Calculated properties

In experiments on unstrained SiO2 (P6222), the volume is 13.23 Å³/atom (diffraction). non-SCC DFTB (tight binding) predicts that high quartz (SiO2) (+1.5% uniaxial strain parallel to [1-100]) has a cell volume per atom of 13.1 Å^3/atom.
RPBE gives Cs2TlNiF6 [Fm-3m] (at 15 GPa) a cell volume per atom of 15.7 Å^3/atom.
As measured, unstrained CsGaS2 (C2/c) has a volume of 30.83 Å³/atom (diffraction). GGA-PBE gives CsGaS2-mC16 ((001) biaxial strain, ε = -1.2%) a cell volume per atom of 32.6 Å^3/atom.
SevenNet-0 (machine-learned potential) gives SrPbZr2O6 [I-42m] (+1% uniaxial strain along [100]) a cell volume per atom of 14.6 Å^3/atom.
GGA-PBEsol predicts that Sc3Ga2N5 [C2/m] has a cell volume per atom of 10.6 Å^3/atom.
PET-OMAD-S (machine-learned potential) predicts that PdNiGe2 [P21/m] has a cell volume per atom of 14.5 Å^3/atom.
In the lab, InTe (Fm-3m) at ambient pressure shows a volume of 29.22 Å³/atom (diffraction). GGA-PBEsol predicts that InTe [Fm-3m] (at p = 4 GPa) has a cell volume per atom of 27.3 Å^3/atom.
GGA-PBEsol predicts that TiZrO4 [Cmmm] has a cell volume per atom of 11.5 Å^3/atom.
When Eu2O3 (Ia-3) is measured, the volume is 16.05 Å³/atom (diffraction). r²SCAN gives A-type Eu2O3 a cell volume per atom of 14.3 Å^3/atom.
GGA-PBE predicts that ordered W0.8Mo0.2 [C2/m] has a cell volume per atom of 16.0 Å^3/atom.
GGA-PBEsol gives Nb2TiVSe8 [C2/m] a cell volume per atom of 20.4 Å^3/atom.
GGA-PBE predicts that Mg10GeBi [C2] has a cell volume per atom of 22.9 Å^3/atom.
As measured, CdAs2O6 (P-31m) has a volume of 10.91 Å³/atom (293 K, diffraction). GGA-PBEsol gives CdAs2O6 [P-31m] a cell volume per atom of 11.2 Å^3/atom.
PET-OMat-S (machine-learned potential) predicts that Fe2ZrO4 [Fd-3m] has a cell volume per atom of 12.6 Å^3/atom.
PBE+D4 predicts that In6GaSb2As5 [R3m] has a cell volume per atom of 29.8 Å^3/atom.
r²SCAN predicts that C2Si [Imm2] has a cell volume per atom of 8.8 Å^3/atom.
PBE+U gives Sr3Re2FeO9 [P63mc] a cell volume per atom of 13.1 Å^3/atom.
PET-MAD-S 1.6+D3(BJ) (machine-learned potential) predicts that ordered GaSe0.5S0.5 [P-6m2] (-1.6% uniaxial strain parallel to [11-20]) has a cell volume per atom of 22.6 Å^3/atom.
r²SCAN gives SnCdSe2 [P4/mmm] a cell volume per atom of 24.9 Å^3/atom.
PET-OMat-S (machine-learned potential) gives L12 NbRu3 a cell volume per atom of 14.8 Å^3/atom.
In experiments on unstrained Cu3AsS4 (Pmn21), the volume is 18.46 Å³/atom (diffraction). GGA-PBE gives Cu3AsS4 [Pmn21] ((001) biaxial strain, ε = +1.6%) a cell volume per atom of 19.2 Å^3/atom.
PET-OMat-S (machine-learned potential) predicts that MgZn3S2Se2 [P3m1] (at 2 GPa) has a cell volume per atom of 21.9 Å^3/atom.
PBE+D3(BJ) predicts that ordered MoS0.5Se1.5 [P3m1] has a cell volume per atom of 19.1 Å^3/atom.
LDA predicts that SnGe6C [P3m1] has a cell volume per atom of 20.1 Å^3/atom.